Crystal; Space group; Method; Volume per atom [Å³ per atom]; lab value
Ca₅Cu₂Cd; I4/mcm, tetragonal; DFT-r2SCAN; 28.7; -
Y₅Ir₃; P4/ncc, tetragonal; DFT-r2SCAN; 23.6; -
ZrTi₂Ni₄As₄; Pm, monoclinic; DFT-r2SCAN; 15.1; -
CuSbSe; P2₁3, cubic; DFT-r2SCAN; 20.9; -
Ca₃UZr₂P₆; C2/m, monoclinic; DFT-r2SCAN; 22.1; -
Bi₂Cu₂InO₄Se₂; I4/mmm, tetragonal; r2SCAN+rVV10; 16.2; -
SrZn7Al5; Imm2; DFT-r2SCAN; 17.0; -
SrVO₃; Cmcm, orthorhombic; r2SCAN+U; 18.3; SrVO3 (Pm-3m): volume 11.32 Å³/atom (diffraction)
Ba₂YPaO₆; C2/m, monoclinic; DFT-r2SCAN; 16.7; -
C₁₂H₃₂O₂₂Yb₂; P-1, triclinic; r2SCAN+rVV10; 8.4; volume 8.94 Å³/atom (100 K, diffraction)
Ce2USe3S3; P-62m; DFT-r2SCAN; 22.4; -
KNa2PuCl6; R3; r2SCAN+rVV10; 28.0; -